Computed values

## hexagonal zinc telluride [P6₃mc]
HSE06 results
calculated electronic band gap: 2.0 eV
experimental value: ZnTe (P63mc): band gap = 2.3 eV (nanostructure, micro-photoluminescence of single nanowires at room temperature)

## Mg₂Si (magnesium silicide), film, in (110) orientation,, about 11 Å thick, with Be for the outermost Mg
HSE06 results
remark: doubtful: the step to a band edge, which was taken from another method's bands, may not hold here
calculated electronic band gap: 0.0 eV

## stishovite (SiO2) [P42/mnm], (001) surface, 12.1 Å film
r2SCAN results
calculated electronic band gap: 3.3 eV
experimental value: bulk SiO2 (P42/mnm): optical gap = 8.75 eV (single crystal, 290 K, optical absorption threshold)

## PdNi(100) surface [Pmmn], 6.7 Å film
PBE results
calculated electronic band gap: 0.0 eV

## GaAlN₂(112̄0) surface [R3m], 7.8 Å film
HSEsol results
calculated electronic band gap: 3.1 eV

## ZnHfO₃ [R3c]
PBE+U results
calculated electronic band gap: 3.6 eV

## Pb₃STe₂ [I4/mmm]
PBE results
calculated electronic band gap: 0.2 eV

## La₂TeI₂ [R3̄m], ultrathin sheet, 2 layers
revPBE+D3(BJ) results
calculated electronic band gap: 0.0 eV

## orthorhombic zinc germanium nitride
HSE06@PBE results
calculated electronic band gap: 3.2 eV
experimental value: band gap = 3.2 eV (powder, diffuse reflectance at room temperature)

## Hg₂SSe(112̄0) surface [P3m1], 4.3 Å film
PBEsol results
calculated electronic band gap: 1.4 eV

## SnPtS₄ [P2/m]
HSE06@PBE results
calculated electronic band gap: 1.3 eV

## SrCdF₄ [R3̄m]
GLLB-SC results
calculated electronic band gap: 7.9 eV

## SnSe (tin selenide), film, in (110) orientation,, about 11 Å thick, with S for the outermost Se
PW91 results
calculated electronic band gap: 0.0 eV

## AlNbO₄ (aluminum niobate) [Pnc2]
HSEsol results
calculated electronic band gap: 4.6 eV

## Si₃GeSn₂ [I4̄m2]
HSEsol results
calculated electronic band gap: 0.8 eV

## alpha-lithium aluminate
r²SCAN+D3(BJ)-ATM results
calculated electronic band gap: 7.6 eV

## Ga₂Al₃As₅, film, in (100) orientation,, about 8 Å thick ({110} on the underlying cubic axes), with P for the outermost As
vdW-DF results
calculated electronic band gap: 1.4 eV

## InS (indium monosulfide) [R3m], ultrathin sheet, 1 layer
HSE06@PBE results
calculated electronic band gap: 2.6 eV
experimental value: bulk InS (orthorhombic, Pnnm): band gap = 1.9 eV

## TlF-I [P4/nmm], sheet, 4 layers
LDA results
calculated electronic band gap: 2.9 eV

## NbIrSi(001) surface [Pnma], 7.3 Å film
r2SCAN results
calculated electronic band gap: 0.0 eV

## cinnabar mercury telluride(101̄0) surface, 15.1 Å film
HSE06@PBE results
calculated electronic band gap: 1.4 eV
experimental value: bulk HgTe (phase not stated): band gap = 0.0 eV (zero-gap material)

## Mg2AlTaO6 [Fm-3m]
RPBE results
calculated electronic band gap: 1.8 eV

## Ti₃Ag(111) surface [Pm3̄m], 4.7 Å film
LDA results
calculated electronic band gap: 0.0 eV

## RuCoNi(112̄0) surface [P3m1], 3.8 Å film
r2SCAN results
calculated electronic band gap: 0.0 eV